argyrodite-type Ag7AsS6, on the r2SCAN structure / G₀W₀@PBE / calculated least direct gap: 1.45 eV
SrMn2AsN2 in P-1 / r2SCAN meta-GGA / calculated least direct gap: 0.20 eV
Cu2BaGeS4 in #152, on the r2SCAN structure / G₀W₀@PBE / calculated least direct gap: 2.29 eV; vs experimental value: band gap 2.49 eV (UV-vis diffuse reflectance)
InCuTeS in #24 / GW (G₀W₀@HSE06) / calculated least direct gap: 1.07 eV / calculated band gap with spin-orbit coupling: 0.98 eV / calculated least direct gap with spin-orbit coupling: 0.98 eV